Calculated properties

compound & space group & system & theory & remark & result & measured \\
\hline
rhombohedral VFe4AlSi2 & R3m & R3m site ordering, fraction of unlike pairs = 50% & DFT (PBEsol) & doubtful: the gap is so narrow that the bands may be crossed or inverted & calculated energy band gap 0.13 eV & - \\
SrMnP & P4/nmm & - & PBEsol+SOC & - & net magnetization 0.51 Bohr magnetons per atom & - \\
KLaSn2O6 & P4/mmm & -1.2% uniaxial strain along [100] & DFT (PBEsol) & - & electron band mass 0.21 mₑ & - \\
tetragonal Pt2NiAl3 & P-4m2 & at 16 gigapascals & DFT (r2SCAN) & - & volume change -8.436 % & - \\
RaAs2O6 & P-31m & +0.8% uniaxial strain along [1-100] & PET-MAD-S 1.6 (machine-learned potential) & - & atomic volume 14.1 Å³/atom & - \\
MgAg2SiS2Se2 & C2 & - & hybrid DFT (HSE06) & - & calculated energy band gap 2.22 eV & - \\
CsMg4SbAs2 & P4/mmm & - & DSH & - & calculated energy band gap 1.79 eV & - \\
Si5Te6 & C2/m & - & hybrid DFT (HSE06) & - & DOS within ~0.4 eV of EF 0.346 states/eV per atom & - \\
tetragonal ScPt5As & P4/mmm & - & DFT-LDA & - & DOS within ~0.2 eV of EF 0.198 states/eV per atom & - \\
orthorhombic UGe2 & Cmmm & (100) plane strained biaxially by +1.5% & DFT (PBEsol) & - & calculated energy band gap 0.00 eV & unstrained UGe2 (Cmmm): band gap = 0 eV (a metal, no gap) \\
SrPdP2O6 & R3 & - & DFT (PBEsol) & without LO-TO splitting & highest optical phonon frequency at Γ 1189 cm^-1 & - \\
monoclinic Sr2PtI & P2_1/m & - & DFT (PBEsol) & - & formation enthalpy -1.16 eV atom⁻¹ & - \\
tetragonal Pd3Ni3GeSi5 & P4mm & - & PET-OMat-S (machine-learned potential) & - & formation enthalpy -0.41 eV atom⁻¹ & - \\
hexagonal Mg3PdGa2Al3 & P-62m & - & DFT-LDA & doubtful: it includes the strain energy of another functional's geometry & formation enthalpy -0.35 eV atom⁻¹ & - \\
alpha′-Ag3In & Pm-3m & uniaxially strained by +2.4% along [111] & DFT (r2SCAN) & - & lattice parameter a 4.204 Å; mass density 9.802 g/cm3; mean nearest-neighbor separation 2.943 Å; minimum first-shell distance around Ag 2.943 Å; longest Ag–neighbour distance in the first coordination sphere 3.003 Å; mean transverse strain ε_trans -0.615 % & unstrained Ag3In (Pm-3m): a = 4.144 Å (diffraction) \\
rhombohedral MoNi3 & R-3m & - & hybrid DFT (HSE06) & - & DOS within ~0.2 eV of EF 0.540 states/eV per atom; spin polarization ratio near the Fermi energy -17.49 %; largest single-site spin moment (m_max) 1.098 Bohr magnetons & - \\
monoclinic FePd4Pt4 & C2/m & - & DFT (r2SCAN) & - & net magnetization 0.65 Bohr magnetons per atom & - \\
rhombohedral La2Rh & R-3m & - & vdW-DF-C09 & - & DOS within ~0.2 eV of EF 1.038 states/eV per atom; average band velocity magnitude at EF 3.843 10⁵ m/s & - \\
tetragonal BaSrFe2O6 & P4/mmm & shear strain of +2.25% between the [001] and [100] directions & OFR2 & - & DOS within ~0.2 eV of EF 0.217 states/eV per atom; largest single-site spin moment (m_max) 2.996 Bohr magnetons & - \\
CrGeAl2 & I4/mmm & at 5 GPa & CHGNet 0.3.0 (machine-learned potential) & - & atomic volume 13.8 Å³/atom & - \\
monoclinic Zr2Ta2NbCo & C2/m & uniaxially strained by -1% along [001] & PBEsol+DMFT & - & calculated energy band gap 0.00 eV & - \\
monoclinic KRbCd2Sb2Cl12 & C2 & - & PET-OMat-S (machine-learned potential) & - & GH 5.18 GPa; Hill-averaged Young's modulus 13.75 GPa; Poisson's ratio from the Hill-averaged bulk and shear moduli 0.328; polycrystalline longitudinal sound velocity 2.686 km/s; transverse acoustic velocity vT in polycrystalline form 1.358 km/s; θD^el 140.7 K & - \\
PbGe2Cl6 & C2/m & -2% uniaxial strain along [100] & rev-vdW-DF2 & - & electron band mass 0.51 mₑ & - \\
cubic Pd3In & Pm-3m & uniaxially strained by +0.8% along [111] & vdW-DF3-opt1 & - & atomic volume 15.9 Å³/atom & - \\